tetragonal AsIn2P [P-4m2, No. 115] (uniaxial strain ∥ [001]: -1%) was studied in DFT-PBEsol, where its length of lattice vector a equals 4.244 angstrom, its length of lattice vector c equals 5.917 angstrom, its ρ_calc equals 5.228 g/cm³, its average nearest-neighbor distance equals 2.573 angstrom, its d_min(P–first shell) equals 2.558 angstrom and its first-shell P bond distance (max.) equals 2.558 angstrom.
tetragonal BaO2 (uniaxial strain ∥ [100]: -1%) was studied in DFT-PBEsol (remark: without LO-TO splitting), where its maximum zone-center phonon frequency (no LO-TO splitting) equals 919 cm-1. In experiments on unstrained BaO2 (I4/mmm), the highest zone-centre phonon is 843 cm⁻¹ (powder, Raman).
Within SevenNet-0 (machine-learned potential), B2 MgSc [Pm-3m, No. 221] is found to have a volume of 23 Å^3/atom.
Within PET-OMat-S (machine-learned potential), Li2Ni3Ga [R-3m] (-1% biaxial strain in the (10-10) plane) is found to have a strain energy of 1.496 meV atom⁻¹ and a half-trace of the in-plane stress tensor (compression negative) of -1.855 GPa.
trigonal Ge2Si [P3m1, No. 156] ((0001) in-plane biaxial strain of +1.5%) was studied in rev-vdW-DF2, where its strain energy equals 5.173 meV atom⁻¹ and its half-trace of the in-plane stress tensor (compression negative) equals 2.368 GPa.
orthorhombic Ga2InN7Sc2Y2 [Imm2, No. 44] ((010) in-plane biaxial strain of +1%) was studied in MACE-MPA-0 (machine-learned potential), where its strain energy equals 2.449 meV atom⁻¹ and its half-trace of the in-plane stress tensor (compression negative) equals 3.148 GPa.
Within DFT-PBE, orthorhombic InNbO6Pb2 [Pmm2, No. 25] is found to have a hole effective mass (harmonic mean over directions) of 0.690 m₀.
cubic MgO8Sc4Zn [F-43m, No. 216] was studied in MACE-MPA-0 (machine-learned potential), where its bulk modulus K equals 149 GPa.